| Compound | Symmetry | System | Functional | Remark | Result | measured |
|---|---|---|---|---|---|---|
| ZrTaTi2Si4 | Fmmm, no. 69 | - | GGA-PBEsol | - | volume 15 Å³ per atom | - |
| In3Ga2As5 | I-4m2 | - | LAK | - | volume 28 Å³ per atom | - |
| Zr2NiZnAl2 | C2/m | - | GGA-PBEsol | - | lattice constant a 9.897 Å; lattice constant b 3.807 Å; lattice constant c 5.247 Å; density 6.059 g/cm³; mean distance to the nearest neighbour 2.556 Å; β of the conventional cell 91.94 ° | - |
| NbW3S8 | Cm, no. 8 | uniaxial [010] strain of -2% | GFN1-xTB (tight binding) | - | volume 16 Å³ per atom | - |
| silica (SiO2) | Fddd, no. 70 | uniaxial [100] strain of +0.5% | GGA-PBE | - | volume 14 Å³ per atom | unstrained SiO2 (P3121): volume = 12.58 Å³/atom (diffraction) |
| LaScSi2O7 | C2 | - | WC | - | calculated smallest direct gap 4.925 eV | - |
| V3CrO8 | Cmmm | +1.5% biaxial strain in the (001) plane | GGA-PBEsol | - | net moment 0.4 μB per atom | - |
| Fe13Ni3 | P4/mmm, no. 123 | - | GGA-PBEsol | - | density of states within about 0.4 eV of the Fermi level 1.065 states/eV per atom; spin polarisation near the Fermi level -27.98 %; largest spin moment on one atom 2.514 μB | - |
| ST12 germanium | - | - | LDA | - | bulk modulus 65 GPa | bulk modulus = 76 GPa (Ge-III, st12, pressure derivative fixed at 5, compression) |
| VCoSi | F-43m, no. 216 | - | HSE | - | calculated smallest direct gap 1.940 eV | - |
| ZrMoN2 | R-3m | +1.5% biaxial strain in the (10-10) plane | PET-OMat-S (machine-learned potential) | - | energy relative to the unstrained cell 2.673 meV/atom; mean in-plane stress, positive in tension 2.821 GPa | - |
| NaGaSSe | - | sheet | r²SCAN | doubtful | work function 5.2 eV | - |
| SnPbHf2O6 | Amm2, no. 38 | (010) in-plane biaxial strain of +2% | GLLB-SC | doubtful | hole mass (harmonic mean over directions) 1.572 m_e | - |
| zirconium cobalt hydride (ZrCoH3) | Cmcm, no. 63 | (001) in-plane biaxial strain of -1.5% | GGA-PBE | - | density of states within about 0.2 eV of the Fermi level 0.365 states/eV per atom; spin polarisation near the Fermi level 4.26 %; largest spin moment on one atom 0.607 μB; energy relative to the unstrained cell 2.973 meV/atom; mean in-plane stress, positive in tension -3.941 GPa | - |
| Co3PdSi4 | R3, no. 146 | - | r²SCAN | - | calculated band gap 0.0 eV | - |
| TiTaCo2Si2 | P2_1/m, no. 11 | - | PET-OMat-S (machine-learned potential) | without LO-TO splitting | top optical phonon 433 cm⁻¹ | - |
| ordered W0.5Mo0.5O3 | P4cc, no. 103 | uniaxial [001] strain of -0.75% | AM05 | doubtful | hole mass (harmonic mean over directions) 1.731 m_e | - |
| SrPbSiGeO6 | Pmmm | +1.5% biaxial strain in the (001) plane | GGA-PBEsol | - | energy relative to the unstrained cell 6.308 meV/atom; mean in-plane stress, positive in tension 6.345 GPa | - |
| dimanganese antimonide (Mn2Sb) | P4/nmm, no. 129 | - | GGA-PBEsol | not the ground state | density of states within about 0.2 eV of the Fermi level 0.908 states/eV per atom; largest spin moment on one atom 2.906 μB | ordered moment = 3.87 μB (Cu2Sb type, for Mn, site M(II)) |
| Sr2RuHfO6 | P4/mmm, no. 123 | - | TPSS | doubtful | spin polarisation near the Fermi level -79.83 % | - |
| ScInAl2O6 | P-3m1, no. 164 | - | GGA-PBEsol | - | calculated smallest direct gap 3.094 eV | - |
| lithium metagermanate (Li2GeO3) | Cmc2_1, no. 36 | - | GGA-PBEsol | - | lattice constant a 9.616 Å; lattice constant b 5.464 Å; lattice constant c 4.852 Å; density 3.505 g/cm³; mean distance to the nearest neighbour 1.809 Å | a = 9.634, b = 5.481, c = 4.843 Å (diffraction, on the paper's own axes), density = 3.53 g/cm³ (orthorhombic) |
| Nb4AlTe8 | F-43m | +3% biaxial strain in the (111) plane | optB88-vdW | - | density of states within about 0.4 eV of the Fermi level 0.590 states/eV per atom; energy relative to the unstrained cell 11.69 meV/atom; mean in-plane stress, positive in tension 2.631 GPa | - |
| Sn3S2Se4 | P3m1 | - | LAK | - | mean electron mass 0.40 electron masses | - |